omeiite (OsAs2) (Pnnm) by HSE06 → computed E_gap 1.3 eV [expt.: optical gap 0.9 eV (298 K, approximate, diffuse reflectance)]
LuSi (Pnma) by PBE → mean atomic volume 20 Å³/atom
ballistically displaced Mg in GaSb subjected to +2% strain by VASP (LDA) → energy barrier to the displaced atom's return 0.262 eV, pair relaxation volume ΔV_rel -13.7 Å³
low-pressure magnesium boron nitride by the study of doping limits (r²SCAN, against HSE06's band edges) → p-type doping limit relative to the valence band maximum 0.42 eV, EC − EF at the n-type doping limit -1.20 eV
HfO2: monoclinic HfO2 with 1 C and 2 N added, and 2 O removed, structure 6177f2 by our DFT code (PBEsol) → energy change from the start -4.52 eV
cubic RhZr(110) surface (Pm-3m) by r²SCAN+rVV10 → work function 3.9 eV
cubic TaAg3S4 (P-43m) by r²SCAN+rVV10 → computed E_gap 2.0 eV
CdTe with 10^18 phosphorus dopant atoms per cubic centimetre, synthesized at 600 °C with the anion share set to 0.2 by VASP (PBEsol) → log₁₀ of the hole density in cm⁻³ 17.86, common logarithm of the solubility per cubic centimeter 18.85, supersaturation in energy terms -0.214 eV
tetragonal RuLaGe3(100) surface (I4mm) by r²SCAN → work function 4.0 eV
NaBaH3 (Pm-3m) by r²SCAN → formation energy per atom -0.5 eV atom⁻¹
Na3MgSbTe (P4/nmm) by r²SCAN+rVV10 → net magnetic moment μ 0.0 μB per atom
orthorhombic Ni2CoV (Ama2) by r²SCAN → largest site-resolved magnetic moment 1.32 Bohr magnetons, net magnetization 0.00 T, absolute value of the spin polarization at EF 0.0 %
orthorhombic LaSr2F7 (Imm2) by r²SCAN → net magnetic moment μ 0.0 μB per atom
rhombohedral AuRbF6 (R-3) by r²SCAN → net magnetic moment μ 0.0 μB per atom
ZnNiF6 (P21/c) by HSE06 → computed E_gap 3.6 eV
MgScAlO4 (R3m) by r²SCAN → mean atomic volume 11 Å³/atom
Au/MgSe(1 ML)/InP(110) by our DFT code (r²SCAN) → electron barrier Φe 0.850 eV
PbHfS3 (Pnma) by HSE06 → computed Eg (direct) 2.03 eV
NbTc (Pm-3m), (110) surface by PBE → work function 4.5 eV
orthorhombic AlCdFe3B3 (Cmcm) by r²SCAN → formation energy per atom -0.2 eV atom⁻¹
CsCl-type PdY(110) surface by PBE → surface energy σ 1.0 J/m²
YAlO3 (R-3c), (02-21) surface by r²SCAN → surface energy σ 1.8 J/m²
triclinic GaZn2Se3Br (P1) by r²SCAN+rVV10 → energy above the convex hull of competing phases 18 meV atom⁻¹
monoclinic PaBaF7 (P21/m), element: F, temperature: 800, vacancies: 0 by PET-MAD corrected by r²SCAN, by classical dynamics (remark: from simulated cells that differ widely) → log₁₀ F tracer diffusivity (or upper bound) in the defect-free crystal at 800 K from MD with a DFT-corrected potential -5.45 cm²/s, base-10 logarithm of the partial ionic conductivity of fluorine at 800 K with no defects introduced (value or upper bound) -0.76 log₁₀ of S/cm, Arrhenius barrier E_act for F diffusion in the ideal crystal, by MD with a DFT-corrected force field 0.25 eV
rhombohedral sodium gadolinium sulfide (NaGdS2) (R-3m) by PBEsol → computed Eg (direct) 2.08 eV [expt.: NaGdS2 (R-3m): band gap 3.76 eV (doped, band edge in photoluminescence excitation)]
cubic Pt3La(221) surface (Pm-3m) by PBE → work function 4.0 eV
Ti4Cd5N3 (R3m), (0001) surface by r²SCAN → surface energy σ 0.4 J/m²
ThNiPN (P4/nmm) by r²SCAN → theoretical density 8.50 g/cm³, energy above the convex hull of competing phases -35 meV atom⁻¹, cohesive energy Ec 6.07 eV atom⁻¹, N(EF) 0.34 per eV per atom
Ba2Rh3Pt (R-3m), (10-11) surface by r²SCAN → surface energy σ 0.9 J/m²
orthorhombic sodium hydroxide (NaOH) (Pnma) by r²SCAN → theoretical density 2.24 g/cm³, energy above the convex hull of competing phases -136 meV atom⁻¹, cohesive energy Ec 3.52 eV atom⁻¹ [expt.: NaOH (Cmcm): density 2.03 g/cm³, cohesive energy 999.75 kJ/mol (enthalpy of atomisation at 298.15 K)]
CuBr with 10^15 lithium dopant atoms per cubic centimetre, synthesized at 150 °C with the anion share set to 1 by HSE (33% exact exchange) defect energies with mass action (remark: a lower limit) → common logarithm of the solubility per cubic centimeter 21.50
orthorhombic IrMgSi (Pnma) by PBEsol → theoretical density 8.87 g/cm³, N(EF) 0.37 per eV per atom